First-principles data

ordered Sn0.25Si0.75O2 [No. 5]; DFT (PBE); mean distance from the Sn site to its 4 nearest neighbours: 1.958 Å
Ag2Al2Cu [No. 139]; DFT (PBEsol); Drude plasma energy (mean over directions): 7.292 eV; Drude plasma energy (in the basal plane): 7.130 eV; Drude plasma energy (along c): 7.606 eV; resistivity times mean free path, ρλ (mean over directions): 11.39 10⁻¹⁶ Ω m²; resistivity times mean free path, ρλ (in the basal plane): 11.71 10⁻¹⁶ Ω m²; resistivity times mean free path, ρλ (along c): 10.79 10⁻¹⁶ Ω m²
Ge3N4 [No. 220], under 2 GPa pressure; DFT (PBEsol); volume: 11.2 Å³/atom
Ga2GeO7Si [No. 8]; PBE0@PBE; theoretical band gap: 5.37 eV
Co2Th [No. 227]; DFT (r2SCAN) (remark: without LO-TO splitting); highest zone-center phonon: 245 cm-1
ordered Ge0.2Si0.8 [No. 160], biaxial ε∥ = +2%, (10-10) plane; DFT (PBEsol) (remark: doubtful: the gap is so narrow that the bands may be inverted); hole mass (harmonic mean over directions): 0.170 m_e
D0a AlCu3; DFT-LDA; density of states within about 0.2 eV of the Fermi level: 0.312 states/eV per atom
ScFeCl6, sheet; DFT (PBE) (remark: doubtful); hole mass (harmonic mean over directions): 4.464 m_e
HfO8Si2Zr [No. 119]; DFT (PBEsol); volume: 10.8 Å³/atom
WSeTe [Pm], -1% biaxial strain in the (001) plane; PBE+D3(BJ); density of states within about 0.4 eV of the Fermi level: 0.289 states/eV per atom; energy relative to the unstrained cell: 2.719 meV/atom; mean in-plane stress, positive in tension: -1.957 GPa
Pd3Te [No. 225]; DFT (r2SCAN); density of states within about 0.2 eV of the Fermi level: 0.431 states/eV per atom; mean Fermi velocity: 7.142 10⁵ m/s
Sn4HfGe3 [P3m1]; HSE03; theoretical band gap: 0.37 eV
LiC6 [P6/mmm]; GFN1-xTB (tight binding); density of states within about 0.2 eV of the Fermi level: 0.190 states/eV per atom
FeMnPt2 [No. 47], -2% uniaxial deformation along [010]; DFT (PBEsol); lattice constant a: 2.747 Å; lattice constant b: 3.590 Å; lattice constant c: 5.486 Å; density: 15.38 g/cm³; mean distance to the nearest neighbour: 2.640 Å; shortest distance from Pt to its first shell of neighbours: 2.636 Å
ordered Sn0.5Ge0.5 [No. 166]; DFT (PBE); lattice constant a: 4.392 Å; lattice constant c: 21.83 Å; density: 5.229 g/cm³; mean distance to the nearest neighbour: 2.662 Å; shortest distance from Sn to another atom: 2.690 Å
AlBGaSb3 [No. 156]; DFT (PBE); density: 5.017 g/cm³; mean distance to the nearest neighbour: 2.498 Å; lattice constant a: 4.159 Å; lattice constant c: 20.89 Å; mean distance from the Sb site to its first shell of neighbours: 2.558 Å
HfZrTaN3 [P-3m1]; PET-OMat-S (machine-learned potential); bulk modulus: 268 GPa
B2Fe4MnP [No. 140], biaxial ε∥ = -4.5%, (100) plane; DFT-LDA; magnetic moment: 0.62 μB/atom [experiment: unstrained B2Fe4MnP (alloy, tetragonal Cr5B3 type, I4/mcm): saturation moment per atom 0.9387 μB (5 K, SQUID magnetometry)]
GeSi2O6 [C2], +1.5% uniaxial strain along [001], other dimensions held; DFT (r2SCAN); electron effective mass: 0.53 m_e
HfSb2SrTe2 [No. 99]; DFT (PBEsol) (remark: doubtful); elastic constant C44: 26.38 GPa; Poisson's ratio (Hill average): 0.263; longitudinal speed of sound in a polycrystal: 3.670 km/s; transverse speed of sound in a polycrystal: 2.081 km/s; elastic Debye temperature: 227.9 K
MoO9W2 [No. 65], biaxial ε∥ = +1%, (001) plane; DFT (PBEsol) (remark: doubtful: the gap is so narrow that the bands may be inverted); electron effective mass: 0.22 m_e
CdHgSeTe [Pmm2]; SCAN (remark: doubtful: it includes the strain energy of another functional's geometry); formation energy: -0.37 eV/atom
ordered WS0.5Se1.5 [No. 187], ordering with P-6m2 symmetry, 15% of pairs unlike; DFT-LDA (remark: doubtful: it includes the strain energy of another functional's geometry); energy relative to the P-3m1 order with 20% unlike pairs: 1.071 meV/atom
Na3SbSe3 [P213]; DFT (PBE); formation energy: -0.84 eV/atom